With GGA-PBEsol, we obtain for PdSi₄Ti₂Zr in Pm, No. 6 a lattice constant a of 4.950 Å, a b-axis length of 3.670 Å, a c of 6.801 Å, a density ρ of 5.454 g/cm³, a mean nearest-neighbour distance of 2.473 Å and a conventional unit-cell parameter β of 90.69 deg.
Experiment gives unstrained O5Ta2 (rhombic) a density of 8.2 g/cm³. With LDA, we obtain for O₅Ta₂ in Pmm2, No. 25 ((001) biaxial strain, ε = +0.8%) a lattice constant a of 3.844 Å, a b-axis length of 7.301 Å, a c of 6.129 Å, a density ρ of 8.532 g/cm³, a mean nearest-neighbour distance of 1.931 Å and a minimum first-shell distance around Ta of 1.914 Å.
In experiments on unstrained GdVO4 (zircon type, I41/amd), a = 7.211, c = 6.35 Å (X-ray diffraction). In experiments on unstrained GdVO4 (zircon, I41/amd), the density is 5.48 g/cm³ (single crystal). With GGA-PBE, we obtain for GdVO4 in I41/amd (+1% biaxial strain in the (001) plane) a lattice constant a of 7.353 Å, a c of 6.344 Å, a density ρ of 5.271 g/cm³, a mean nearest-neighbour distance of 1.838 Å, a minimum first-shell distance around O of 1.726 Å and a d_max from O to its first coordination shell of 1.726 Å.
Calculations on Co₃Fe in Pmm2, No. 25 ((001) biaxial strain, ε = +1%) with GGA-PBEsol yield a lattice constant a of 2.492 Å, a b-axis length of 4.088 Å, a c of 4.231 Å, a density ρ of 8.964 g/cm³, a mean nearest-neighbour distance of 2.448 Å and a minimum first-shell distance around Co of 2.442 Å.
Measurements on CdP2 (P43212) find a = 5.29, c = 19.74 Å (tetragonal, ZnP2 type). Measurements on CdP2 (tetragonal) find a density of 4.19 g/cm³. Calculations on β-CdP₂ in P4₃2₁2, No. 96 with r²SCAN yield a lattice constant a of 5.311 Å, a c of 19.85 Å, a density ρ of 4.136 g/cm³, a mean nearest-neighbour distance of 2.294 Å and a minimum pair distance r_min around Cd sites of 2.553 Å.
Calculations on Fe₃Ni₅Zn₂ in P4/mmm, No. 123 ((001) biaxial strain, ε = -0.75%) with GGA-PBE yield a lattice constant a of 2.561 Å, a c of 17.62 Å, a density ρ of 8.504 g/cm³, a mean nearest-neighbour distance of 2.513 Å, a minimum first-shell distance around Fe of 2.497 Å and a d_max from Fe to its first coordination shell of 2.561 Å.
Calculations on As₂BaCoFe in I-4m2, No. 119 ((001) biaxial strain, ε = -1%) with GGA-PBEsol yield a lattice constant a of 3.825 Å, a c of 12.84 Å, a density ρ of 7.103 g/cm³, a mean nearest-neighbour distance of 2.502 Å, a minimum first-shell distance around Ba of 3.330 Å and a d_max from Ba to its first coordination shell of 3.825 Å.
With rev-vdW-DF2, we obtain for Ge₃S₂Se₂Sn in Pm, No. 6 ((001) biaxial strain, ε = -1.5%) a lattice constant a of 4.271 Å, a b-axis length of 3.814 Å, a c of 11.10 Å, a density ρ of 5.130 g/cm³, a mean nearest-neighbour distance of 2.504 Å and a minimum first-shell distance around Se of 2.587 Å.
With GGA-PBEsol, we obtain for MnFePd3Co3 in P2/m (+3% biaxial strain in the (010) plane) a lattice constant a of 5.384 Å, a b-axis length of 3.529 Å, a c of 5.408 Å, a density ρ of 9.808 g/cm³, a mean nearest-neighbour distance of 2.571 Å and a minimum first-shell distance around Fe of 2.580 Å.
When Cl9Cs3Sb2 (P321) at ambient pressure is measured, a = 7.633, c = 9.345 Å (diffraction). Calculations on α-Cl₉Cs₃Sb₂ in P321, No. 150 (2 GPa) with GGA-PBEsol yield a lattice constant a of 7.212 Å, a c of 8.970 Å, a density ρ of 3.951 g/cm³, a mean nearest-neighbour distance of 2.779 Å, a minimum first-shell distance around Cl of 2.498 Å and a d_max from Cl to its first coordination shell of 2.715 Å.
With GGA-PBEsol, we obtain for Co₈Mo₃Ti in P-4m2, No. 115 ((001) biaxial strain, ε = +1%) a lattice constant a of 4.670 Å, a c of 6.470 Å, a density ρ of 9.500 g/cm³, a mean nearest-neighbour distance of 2.423 Å, a minimum first-shell distance around Co of 2.303 Å and a d_max from Co to its first coordination shell of 2.340 Å.
Calculations on AuLiO in Fddd, No. 70 (20 GPa) with GGA-PBE yield a lattice constant a of 7.687 Å, a b-axis length of 7.417 Å, a c of 9.223 Å, a density ρ of 11.11 g/cm³, a mean nearest-neighbour distance of 1.942 Å and a minimum first-shell distance around Au of 2.077 Å.
Calculations on CHf₄N₄Zr in R3m, No. 160 ((0001) biaxial strain, ε = -1%) with GGA-PBE yield a lattice constant a of 3.202 Å, a c of 39.88 Å, a density ρ of 12.29 g/cm³, a mean nearest-neighbour distance of 2.264 Å, a minimum first-shell distance around N of 2.242 Å and a d_max from N to its first coordination shell of 2.309 Å.
With LDA, we obtain for Co₂Ga₁₀HfSr in Pmmm, No. 47 a lattice constant a of 4.097 Å, a b-axis length of 6.666 Å, a c of 8.221 Å, a density ρ of 7.997 g/cm³ and a mean nearest-neighbour distance of 2.526 Å.
Experimentally, unstrained HfO2 (tetragonal, P42/nmc) has a density of 10010 kg/m³. With r²SCAN, we obtain for HfO₂ in C2/m, No. 12 ((100) biaxial strain, ε = +1.6%) a lattice constant a of 12.95 Å, a b-axis length of 4.013 Å, a c of 7.073 Å, a density ρ of 8.012 g/cm³, a mean nearest-neighbour distance of 1.996 Å and a minimum first-shell distance around O of 1.917 Å.
Experimentally, MgO (Fm-3m) has a = 4.21 Å (rock-salt, 298 K) and a density of 3.58 g/cm³ (magnesia). Calculations on MgO with GGA-PBE yield a lattice constant a of 4.247 Å, a density ρ of 3.495 g/cm³, a mean nearest-neighbour distance of 2.123 Å, a minimum first-shell distance around O of 2.123 Å and a d_max from O to its first coordination shell of 2.123 Å.
Calculations on F₆LiMg₂Na in Amm2, No. 38 ((100) biaxial strain, ε = +1%) with r²SCAN yield a lattice constant a of 7.224 Å, a b-axis length of 2.968 Å, a c of 9.698 Å, a density ρ of 3.075 g/cm³, a mean nearest-neighbour distance of 2.004 Å and a minimum first-shell distance around Li of 1.976 Å.
Calculations on Br₄EuZn in I4₁/a, No. 88 with PBE+U yield a lattice constant a of 6.929 Å and a c of 15.51 Å.
With LDA, we obtain for AlAs₄In₆Sb₃ in Imm2, No. 44 ((001) biaxial strain, ε = -0.5%) a lattice constant a of 4.348 Å, a b-axis length of 4.362 Å, a c of 43.10 Å, a density ρ of 5.611 g/cm³, a mean nearest-neighbour distance of 2.641 Å and a minimum first-shell distance around In of 2.626 Å.
Calculations on BeS₂Zn in R3m, No. 160 ((0001) biaxial strain, ε = +2%) with GGA-PBEsol yield a lattice constant a of 3.678 Å, a c of 17.57 Å, a density ρ of 3.352 g/cm³, a mean nearest-neighbour distance of 2.164 Å, a minimum first-shell distance around Zn of 2.289 Å and a d_max from Zn to its first coordination shell of 2.310 Å.
With rev-vdW-DF2, we obtain for NbTe₄W in P-6m2, No. 187 ((0001) biaxial strain, ε = -1%) a lattice constant a of 3.578 Å, a c of 14.03 Å, a density ρ of 8.405 g/cm³, a mean nearest-neighbour distance of 2.771 Å, a minimum first-shell distance around W of 2.748 Å and a d_max from W to its first coordination shell of 2.748 Å.
Calculations on RuFeTe4 in P2/m (-1% uniaxial strain along [010]) with LDA yield a lattice constant a of 5.221 Å, a b-axis length of 3.856 Å, a c of 6.241 Å, a density ρ of 8.819 g/cm³, a mean nearest-neighbour distance of 2.521 Å and a minimum first-shell distance around Fe of 2.497 Å.
With GGA-PBEsol, we obtain for CoPdNi in P3m1 a lattice constant a of 2.591 Å, a c of 6.195 Å, a density ρ of 10.33 g/cm³ and a mean nearest-neighbour distance of 2.470 Å.
Experiment gives O8P2Zn3 (C2/c) a = 8.14, b = 5.63, c = 15.04 Å (on the paper's own axes). Experiment gives unstrained O8P2Zn3 (monoclinic, C2/c) a density of 3.83 g/cm³. With GGA-PBE, we obtain for O₈P₂Zn₃ in C2/c, No. 15 (-1.2% axial strain in the [001] direction) a lattice constant a of 8.359 Å, a b-axis length of 5.687 Å, a c of 15.43 Å, a density ρ of 3.608 g/cm³, a mean nearest-neighbour distance of 1.636 Å and a minimum first-shell distance around P of 1.528 Å.
With GGA-PBEsol, we obtain for Co₂O₇SnW in Cm, No. 8 a lattice constant a of 6.722 Å, a b-axis length of 8.436 Å, a c of 5.342 Å, a density ρ of 6.032 g/cm³, a mean nearest-neighbour distance of 1.883 Å and a conventional unit-cell parameter β of 104.6 deg.
Calculations on GaIn₃Se₂Te₂ in F222, No. 22 ((100) biaxial strain, ε = +0.5%) with GGA-PBE yield a lattice constant a of 7.017 Å, a b-axis length of 11.71 Å, a c of 11.82 Å, a density ρ of 5.657 g/cm³, a mean nearest-neighbour distance of 2.910 Å and a minimum first-shell distance around Te of 2.840 Å.
With GGA-PBE, we obtain for O₄RuTi in Cmmm, No. 65 ((100) biaxial strain, ε = -3%) a lattice constant a of 6.614 Å, a b-axis length of 6.462 Å, a c of 2.879 Å, a density ρ of 5.747 g/cm³, a mean nearest-neighbour distance of 1.936 Å and a minimum first-shell distance around O of 1.930 Å.
Experimentally, Ag3AsS3 (R3c) has a = 10.79, c = 8.69 Å (proustite) and a density of 5.57 g/cm³ (proustite). With r²SCAN, we obtain for proustite (Ag₃AsS₃) a lattice constant a of 10.71 Å, a c of 9.152 Å, a density ρ of 5.416 g/cm³ and a mean nearest-neighbour distance of 2.349 Å.
Experiment gives Al (cubic, Fm-3m) a density of 2.7 g/cm³ (293 K). With r²SCAN, we obtain for dhcp Al in P6₃/mmc, No. 194 a lattice constant a of 2.809 Å, a c of 9.315 Å, a density ρ of 2.817 g/cm³, a mean nearest-neighbour distance of 2.809 Å and a minimum pair distance r_min around Al sites of 2.809 Å.
Calculations on CdTe₄Zn₃ in Amm2, No. 38 with GGA-PBE yield a lattice constant a of 4.432 Å, a b-axis length of 8.878 Å, a c of 12.57 Å, a density ρ of 5.500 g/cm³, a mean nearest-neighbour distance of 2.693 Å and a minimum first-shell distance around Zn of 2.659 Å.
With GGA-PBEsol, we obtain for In₂N₅Sc₃ in Immm, No. 71 a lattice constant a of 3.225 Å, a b-axis length of 4.548 Å, a c of 15.98 Å, a density ρ of 6.158 g/cm³ and a mean nearest-neighbour distance of 2.243 Å.
Calculations on Al₂TaTi in P3m1, No. 156 with GGA-PBE yield a lattice constant a of 2.940 Å, a c of 27.50 Å, a density ρ of 6.842 g/cm³ and a mean nearest-neighbour distance of 2.834 Å.